{"compound": "Ga4N3As", "space_group": "P3m1", "system": "+3% [1-100] uniaxial strain", "method": "r2SCAN+SOC", "atomic volume [Å^3/atom]": 14.0}
{"compound": "Ti2Rh", "space_group": "I4/mmm", "system": "-1% biaxial strain in the (100) plane", "method": "r²SCAN", "remark": "without LO-TO splitting", "top zone-centre optical mode [cm-1]": 357}
{"compound": "Y3Au2Ga", "space_group": "P4/mmm", "method": "GGA-PBEsol", "atomic volume [Å^3/atom]": 22.3}
{"compound": "Li2AuAs", "space_group": "P6_3/mmc", "method": "HSE06", "DOS near EF (about ±0.2 eV) [states/eV per atom]": 0.063, "arithmetic mean of the Voigt and Reuss shear moduli [GPa]": 23.68, "polycrystalline Young's modulus (Hill) [GPa]": 62.21, "elastic stiffness coefficient c11 [GPa]": 122.5, "elastic stiffness coefficient c12 [GPa]": 83.66, "elastic stiffness coefficient c13 [GPa]": 10.86}
{"compound": "powellite (calcium molybdate)", "method": "MS-PBEl", "atomic volume [Å^3/atom]": 13.6, "lab value": "volume = 12.98 Å³/atom (diffraction)"}
{"compound": "ordered Cs0.5K0.5MgSb", "space_group": "P4mm", "method": "vdW-DF2", "average electron effective mass [m0]": 0.11}
{"compound": "Ba2HgO2Br2", "space_group": "C2/m", "method": "DSH", "computed band gap [eV]": 6.21}
{"compound": "ordered In0.375Ga0.625Se0.625S0.375", "space_group": "P3m1", "system": "pressurized to 1 GPa", "method": "HSE06+D3(BJ)", "computed direct band gap [eV]": 1.637}